Simulation summary

Q: What does PBE+D3(BJ) give for CeBiSe2Cl2 [P4mm]?
A: The average volume per atom is 24.4 A^3/atom.

Q: What does MEAM (force field) give for MnCo3 intermetallic [P4/mmm]?
A: The average volume per atom is 11.2 A^3/atom.

Q: What does PBEsol give for ordered GdGa0.5Al0.5O3 [C2/m]?
A: The D_calc is 7.286 g/cm^3, the mean NN distance is 1.998 Å, the cell parameter a is 11.57 Å, the b-axis length is 3.215 Å, the unit cell dimension c is 6.219 Å and the cell angle beta (conventional cell) is 92.51 °.

Q: What does PBE give for the hafnium titanium vanadium oxide HfTi2VO8 [Pmmm] (under +1.8% shear between [010] and [001])?
A: The maximum local spin moment is 0.829 μB, the E_strained − E_unstrained is 0.492 meV atom⁻¹ and the stress in shear is 0.795 GPa.

Task: estimate the PBEsol result for the scandium indium nitride Sc5In2N7 [C2/m] (-1.6% (010) biaxial strain).
Answer: maximum first-shell Sc–neighbour separation r_max 2.259 Å and out-of-plane strain ε⊥ for the (010) orientation 0.876 %

Q: What does PBE give for YAl3O6 [R3] (remark: doubtful)?
A: The hole effective mass (harmonic mean over directions) is 1.067 mₑ.

Task: estimate the PET-MAD-S 1.6 (machine-learned potential) result for Cs2SnICl5 [I4mm] (+3% (100) biaxial strain).
Answer: average volume per atom 36.0 A^3/atom

Task: estimate the PBEsol result for the barium magnesium phosphide BaMg2P2 [P-3m1] (+1.5% (0001) biaxial strain).
Answer: average volume per atom 25.0 A^3/atom

Task: estimate the r2SCAN result for R8 Si [R-3] (+2% biaxial strain in the (0001) plane).
Answer: calculated band-gap energy 0.21 eV
Experiment gives unstrained Si (diamond structure, Fd-3m) a band gap of 1.1 eV (0 K).

Q: What does PBEsol give for AgInTe2 [P-4m2]?
A: The G_Hill is 14.03 GPa, the Young's modulus E in the Hill approximation is 38.10 GPa, the energy relative to the I-42d phase is 7.98 meV atom⁻¹, the Poisson's ratio (Voigt–Reuss–Hill average) is 0.358, the isotropic aggregate VP is 3.250 km s⁻¹ and the shear sound speed (polycrystalline) is 1.527 km s⁻¹.
In the lab, AgInTe2 (diamond-like, I-42d) shows a longitudinal speed of sound of 3.159 km/s (ceramic, ultrasonic resonance interference) and a transverse speed of sound of 1.516 km/s (ceramic, ultrasonic resonance interference).

Task: estimate the Stillinger-Weber (force field) result for ordered Hg0.5Zn0.5Se0.5Te0.5 [R3m].
Answer: average volume per atom 28.2 A^3/atom

Task: estimate the PBE result for Ni3ZnN [Pm-3m] (on the lattice of Mn3ZnN).
Answer: mean NN distance 2.048 Å and average Ni-site bond length (2 nearest neighbors) 1.892 Å

Q: What does PBE give for LaNbO4 [P-4m2]?
A: The average volume per atom is 12.9 A^3/atom.
Experimentally, LaNbO4 (C2/c) has a volume of 13.95 Å³/atom (diffraction).

Q: What does SevenNet-0 (machine-learned potential) give for HfZr2TiO8 [Cm] (-3.6% uniaxial strain along [100])?
A: The average volume per atom is 13.8 A^3/atom.

Task: estimate the LDA result for KYInTaO6 [P4mm].
Answer: calculated smallest valence-to-conduction band gap at the same k-point 2.587 eV

Q: What does LDA give for ordered WSe0.5Te1.5 [Imm2] (Imm2 ordering, 29% unlike pairs)?
A: The ΔEf is -0.12 eV atom⁻¹.